{"formula": "monoclinic samarium oxide", "xc": "r²SCAN", "mean atomic volume [A^3/atom]": 15.0, "measured": "volume 14.97 Å³/atom (diffraction)"}
{"formula": "HfNF", "sg": "P21/c", "xc": "r²SCAN", "mean atomic volume [A^3/atom]": 12.4}
{"formula": "CsCl-type YbPd", "xc": "r²SCAN+rVV10", "mean atomic volume [A^3/atom]": 20.4, "measured": "volume 20.48 Å³/atom (diffraction)"}
{"formula": "orthorhombic cesium tantalum niobium selenide CsTaNbSe4", "sg": "Pmm2, orthorhombic", "xc": "r²SCAN", "mean atomic volume [A^3/atom]": 28.0}
{"formula": "monoclinic IrPS", "sg": "P21/c, monoclinic", "xc": "r²SCAN", "mean atomic volume [A^3/atom]": 15.2}
{"formula": "sulvanite-type copper tantalum selenide", "sg": "P-43m, cubic", "xc": "r²SCAN", "mean atomic volume [A^3/atom]": 22.7}
{"formula": "trigonal Na2SnCl6 (sodium hexachlorostannate)", "sg": "P-31m, trigonal", "xc": "r²SCAN+rVV10", "mean atomic volume [A^3/atom]": 26.3}
{"formula": "hexagonal neodymium copper aluminum hydride Nd6Cu2Al10H", "sg": "P-6, hexagonal", "case": "spin-restricted", "xc": "r²SCAN", "mean atomic volume [A^3/atom]": 20.9}